DFT results

- Cu2PS4 in I-42m, +2.4% biaxial strain in the (001) plane: SevenNet-l3i5 (machine-learned potential) minimum optical phonon frequency ω<sub>min</sub> at the Γ point (imaginary modes negative) 70.12 cm⁻¹
- CdPbSSe in P-6m2: LDA minimum optical phonon frequency ω<sub>min</sub> at the Γ point (imaginary modes negative) 32.37 cm⁻¹
- tetragonal SrAgAuGe<sub>2</sub> in I-4m2: PBEsol minimum optical phonon frequency ω<sub>min</sub> at the Γ point (imaginary modes negative) 39.91 cm⁻¹
- Cu8Ag in I4/mmm: GFN1-xTB (tight binding) minimum optical phonon frequency ω<sub>min</sub> at the Γ point (imaginary modes negative) 73.33 cm⁻¹
- tetragonal Y<sub>3</sub>Co<sub>2</sub>Ga in P4/mmm: HSE06 minimum optical phonon frequency ω<sub>min</sub> at the Γ point (imaginary modes negative) 84.65 cm⁻¹
- monoclinic Li<sub>2</sub>AlCoO<sub>4</sub> in P2/m: PBEsol minimum optical phonon frequency ω<sub>min</sub> at the Γ point (imaginary modes negative) 238.5 cm⁻¹
- KNbO3 in P4mm: r²SCAN minimum optical phonon frequency ω<sub>min</sub> at the Γ point (imaginary modes negative) -122.2 cm⁻¹, average high-frequency dielectric constant 5.071, long-wavelength index of refraction (isotropic average) 2.252, optical anisotropy Δn (n<sub>e</sub> − n<sub>o</sub>) -0.220 [measured: KNbO3 (Amm2): electronic permittivity = 4.5 (single crystal, at 1060 nm, square of refractive index at 1.06 um), refractive index = 2.33 (at 633 nm); KNbO3 (orthorhombic, Amm2): size of the birefringence = 0.1789 (single crystal, at 532 nm)]
- trigonal Ga<sub>3</sub>AlN<sub>3</sub>P in P3m1: r²SCAN minimum optical phonon frequency ω<sub>min</sub> at the Γ point (imaginary modes negative) 88.18 cm⁻¹
- AlB2-type scandium diboride, under biaxial strain of +0.8% in the (0001) plane: LDA minimum optical phonon frequency ω<sub>min</sub> at the Γ point (imaginary modes negative) 431.7 cm⁻¹
- tetragonal Pt<sub>3</sub>Pd in I4/mmm, under biaxial strain of +3% in the (001) plane: PBEsol minimum optical phonon frequency ω<sub>min</sub> at the Γ point (imaginary modes negative) 118.6 cm⁻¹
- orthorhombic ZrHf<sub>2</sub>CN<sub>2</sub> in Imm2: PET-OMat-S (machine-learned potential) minimum optical phonon frequency ω<sub>min</sub> at the Γ point (imaginary modes negative) 126.3 cm⁻¹
- Ge3N4 in P31c, +3.6% biaxial strain in the (11-20) plane, other dimensions held: r²SCAN minimum optical phonon frequency ω<sub>min</sub> at the Γ point (imaginary modes negative) 123.4 cm⁻¹, average high-frequency dielectric constant 5.123, long-wavelength index of refraction (isotropic average) 2.263 [measured: unstrained Ge3N4 (Fd-3m): refractive index = 2.4 (Brillouin scattering combined with laser ultrasonics)]